Crystal, Symmetry, Case, experiment, Method, Remark, Result
rhombohedral V5Ga2C3, R-3m, -, -, r2SCAN, -, mass density 6.37 g/cm3; ΔE vs. competing phases -1 meV atom⁻¹; energy of cohesion 5.77 eV per atom; Fermi-level density of states 0.51 per eV per atom
orthorhombic Cd2ZnTe2Se, Cmc21, -, -, "the study of doping limits (r2SCAN, against HSE06's band edges)", -, "n-type Fermi-level limit below EC -0.34 eV; Fermi-level limit for hole doping, measured upward from the top of the valence band -0.34 eV; larger of the n-type and p-type doping limits -0.34 eV"
orthorhombic Pd4Te (3 3 1), Fdd2, -, -, r2SCAN, -, surface energy 1.04 J m⁻²
rhombohedral Sc5Bi4Se, R-3m, -, -, r2SCAN+rVV10, -, compression modulus 69 GPa
cubic Rh2TaGa (1 1 0), Fm-3m, slab: large, -, r2SCAN, -, adsorption energy E_ads of H at the r2SCAN level -0.70 eV; adsorption energy of CO calculated with the r²SCAN functional -1.833 eV; r2SCAN adsorption energy of H relative to that of CO 1.14 eV
Ba3In2O5F2, I4/mmm, -, -, "r2SCAN, without spin-orbit coupling, over all directions", -, electron effective mass 0.36 m_e
monoclinic TbAs3Te6, P21/m, interstitial H (H_i), -, "r2SCAN+rVV10, against HSE06's band edges", 4f levels left out, "donor energy level below the bottom of the conduction band 0.34 eV; acceptor charge transition level referenced to the VBM 0.12 eV; deepest defect transition level, from the nearer of the VBM and CBM 0.12 eV"
tetragonal ordered In0.5Ga0.5N, I-42d, -, "In0.5Ga0.5N (alloy, wurtzite, P63mc): band gap = 1.75 eV (film, 295 K, optical absorption)", HSE06, -, calculated bandgap energy 1.50 eV
orthorhombic AgMgGaTe3, C2221, -, -, r2SCAN+rVV10, -, formation energy from the elements -0.53 eV per atom
monoclinic Y5S7, C2/m, -, density = 4.18 g/cm³ (X-ray), r2SCAN+rVV10, -, mass density 4.08 g/cm3; ΔE vs. competing phases -4 meV atom⁻¹; energy of cohesion 6.03 eV per atom; Fermi-level density of states 0.12 per eV per atom
Ca3Ga2N4, C2/c, -, -, r2SCAN+rVV10, -, cell volume per atom 13.5 Å³ per atom
triclinic AuSi29N40, P1, -, -, r2SCAN, -, formation energy from the elements -1.13 eV per atom